First-principles data

formula	symmetry	method	cell volume per atom [Å3/atom]	lab value
CoO₈V₃	P1	r2SCAN+U	21.9	-
CeGe₂IrRh	P4/nmm	DFT (r2SCAN)	18.3	-
LiV3I8	R-3m	r2SCAN+U+rVV10	32.1	-
Ga₃Ge₂La₂	C2/m	DFT (r2SCAN)	23.0	-
Mg8Pd2In	C2/m	DFT (r2SCAN)	21.2	-
BiMg₃Rh₃	R-3m	DFT (r2SCAN)	17.7	-
AuGa₂Y	Cmcm	DFT (r2SCAN)	19.1	-
BaFeO₆Pu	P-31c	r2SCAN+U	16.0	-
C₂GaSZr₄	P-6m2	DFT (r2SCAN)	16.3	-
CeFeI₆	P-31m	r2SCAN+U+rVV10	39.8	-
AtCs₂O₆Rb₃	C2/m	DFT (r2SCAN)	21.6	-
C₂₄H₃₂N₁₀O₁₀Zn	P-1	r2SCAN+rVV10	8.9	-
B₃Li₃O₉Pr₂	P2₁/c	DFT (r2SCAN)	10.5	volume 10.34 Å³/atom (diffraction)
InPd₅	P-62m	DFT (r2SCAN)	15.6	-
ordered Cs₀.₅Na₀.₅PbI₃	R3	r2SCAN+rVV10	45.2	-
FeGaTa₄	P4/mcc	DFT (r2SCAN)	16.4	-